Within r2SCAN, hexagonal Hf2In (#194) is found to have an average volume per atom of 22.8 Å³ per atom.
Ba4CuScHf2O9Te (P4/nmm) was studied in r2SCAN, where its average volume per atom equals 16.6 Å³ per atom.
tetragonal ThMgAl44Si14 (#83) was studied in PBEsol, where its average volume per atom equals 16.1 Å³ per atom.
Within r2SCAN, normal spinel Mg2TiO4 (Fd-3m) is found to have an average volume per atom of 10.5 Å³ per atom.
Within HSEsol, monoclinic Ag12Mg5PdSi6Se24 (#5) is found to have an average volume per atom of 24.3 Å³ per atom.
Within r2SCAN, triclinic KNbO3 (#2) is found to have an average volume per atom of 16.2 Å³ per atom. Measurements on KNbO3 (P4mm) find a volume of 12.98 Å³/atom (diffraction).
Within r2SCAN, cubic Nb (#229) is found to have an average volume per atom of 18.0 Å³ per atom. In experiments on it, the volume is 18.07 Å³/atom (diffraction).
Within PBEsol, AgPbRu2O7 (Imma) is found to have an average volume per atom of 11.8 Å³ per atom.